Calculated properties

When Ba₃N₄O₉Si₆ [P3, no. 143] is calculated with r²SCAN, the E_f is -2.64 eV per atom.
When the (103) surface of CaHo2Zn3 [P4/mmm] is calculated with r²SCAN, the surface energy per unit area is 1.07 J m-2.
When Ga₃SnSr₂ [Fmmm, no. 69] is calculated with r²SCAN, the bulk modulus is 46 GPa.
When ordered Na₀.₅Li₀.₅AsS₂ [P1, no. 1] is calculated with full matrix elements in PBEsol, on HSE06's bands, the μh from full matrix elements is 18 cm² V⁻¹ s⁻¹.
Experimentally, AgAlS2 (I-42d) has a band gap of 3.13 eV (single crystal, room-temperature gap) and a density of 3.94 g/cm³ (chalcopyrite). When chalcopyrite AgAlS₂ is calculated with B3LYP, the calculated smallest valence-to-conduction band separation at the same k-point is 3.42 eV, the calculated Eg (with SOC) is 3.35 eV, the crystal density is 3.70 g/cm3 and the energy relative to competing phases is -92 meV/atom.
When pyrochlore O₇Sn₂Tm₂ is calculated with r²SCAN, the crystal density is 8.36 g/cm3 and the energy relative to competing phases is -32 meV/atom.
We ran r²SCAN on Se₃SrV [P2₁, no. 4] and found that its volume per atom is 25.1 Å^3/atom.
When AsNa₂O₄Rb [I4̄2m, no. 121] is calculated with r²SCAN, the κL along the highest-κ direction at 300 K (r2SCAN, BTE) is 2.52 W/(m K).
When CuMg2AlSe4 [I-42m] is calculated with r²SCAN, the κL along the highest-κ direction at 300 K (r2SCAN, BTE) is 5.65 W/(m K).
We ran r2SCAN+rVV10 on ordered Hg₀.₂Cd₀.₈Te [R3m, no. 160] and found that its a-axis lattice thermal conductivity at 300 K (r2SCAN, phonon BTE) is 1.60 W/(m K), its lattice thermal conductivity along the b axis at 300 K (BTE, r2SCAN) is 1.60 W/(m K), its c-axis lattice thermal conductivity at 300 K from the Boltzmann transport equation with r2SCAN is 1.06 W/(m K), its Λ50 at 300 K (phonon BTE, r2SCAN) is 22.2 nm, its isotopically pure average lattice thermal conductivity at 300 K (r2SCAN, BTE) is 1.43 W/(m K) and its r2SCAN BTE 4ph share of heat-carrying phonon scattering at T = 300 K is 38.6 %.
In experiments on LuVO4 (I41/amd), the band gap is 3.8 eV (single crystal) and the density is 6.266 g/cm³ (zircon-type, single crystal, 296 K, X-ray density, single-crystal X-ray diffraction). We ran HSE on zircon-type LuVO4 [I41/amd] and found that its calculated smallest valence-to-conduction band separation at the same k-point is 4.59 eV, its crystal density is 6.26 g/cm3 and its energy relative to competing phases is -192 meV/atom.
When the (110) surface of Fe13Ir3 [P4/mmm] is calculated with r²SCAN, the surface energy per unit area is 2.54 J m-2.